formula	symmetry	system	theory	calculated Eg (direct) [eV]	expt.
lutetium pyrosilicate (Lu₂Si₂O₇)	Fd-3m	-	HSE06@PBE	7.381	Lu2Si2O7 (C2/m): optical gap 7.15 eV (10 K, exciton peak in synchrotron VUV luminescence excitation)
B₄SbAs₃	P-43m	-	DFT (PBE)	1.174	-
RbKH4N2	Pm	-	PBE0	4.500	-
ilmenite-type LiAsO3	R-3	+0.8% biaxial strain in the (0001) plane	GW (G0W0@PBE)	6.011	-
ordered Cd₀.₂₅Zn₀.₇₅Se	Cm	at 12 GPa	HSE06@PBE	2.383	Cd0.25Zn0.75Se (alloy, F-43m): band gap 2.46 eV (film, 15 K, photoluminescence)
PZT 50/50 (Pb₂ZrTiO₆)	P4mm	-	DFT (PBEsol)	2.026	-
epsilon-gallium telluride	-	-	PBE+D3	0.385	GaTe (P63/mmc): smallest direct gap 1.45 eV (film, optical transmission)
GaIn₂P₃	P3m1	-	DFT (PBE)	0.631	-
ZnTeO4	-	sheet	HSE06@PBE	4.139	-
lithium oxide (Li₂O)	Pn-3m	-	HSE03	4.679	-
ordered Ga₁.₅Al₀.₅O₃	Cm	-	GLLB-SC	4.800	Ga1.5Al0.5O3 (alloy, monoclinic beta, C2/m): band gap 5.15 eV (film, XPS energy loss onset)
ZnCaO₂	P3m1	+2% biaxial strain in the (0001) plane, other dimensions held	DFT (PBEsol)	2.086	-
Sn3GeO4	Cm	at 4 GPa	DFT-LDA	1.500	-
InAlPAs	R3m	+3% biaxial strain in the (0001) plane	optB88-vdW	0.394	-
Sr2HfSnO6	Fm-3m	on the lattice of Sr2HfGeO6	HSE06 hybrid DFT	6.899	-
Li₃NO₄	Pnma	-	mBJ	7.998	-
zinc-blende ZnS	F-43m	-	GW (G0W0@PBE)	3.364	band gap 3.66 eV (zincblende, 300 K, direct)
MoW₂O₉	Cmmm	+2% biaxial strain in the (001) plane	HSE06@PBE	2.443	-
InGaN2	P-4m2	-	DFT (PBE)	0.195	In0.5Ga0.5N (alloy, wurtzite, P63mc): band gap 1.75 eV (film, 295 K, optical absorption)
strontium germanate (SrGeO₃)	R32	at 10 GPa	DFT-LDA	1.755	SrGeO3 (cubic perovskite, Pm-3m) at ambient pressure: smallest direct gap 3.5 eV
GaInSSe	P3m1	-3% biaxial strain in the (0001) plane	PBE+D3(BJ)	1.261	-
ordered Mo₀.₂₅W₀.₇₅S₂	Imm2	-3% biaxial strain in the (010) plane, other dimensions held	GFN1-xTB (tight binding)	1.657	Mo0.25W0.75S2 (alloy, P63/mmc): band gap 2.27 eV (1 layer, 300 K, scanning tunnelling spectroscopy)
AlGaInAs₃	Cm	on the lattice of InGaAlP3	PBE0@PBE	2.695	-
2H-tungsten diselenide	-	-	r²SCAN+rVV10+SOC	1.394	smallest direct gap 1.62 eV (300 K, piezoreflectance)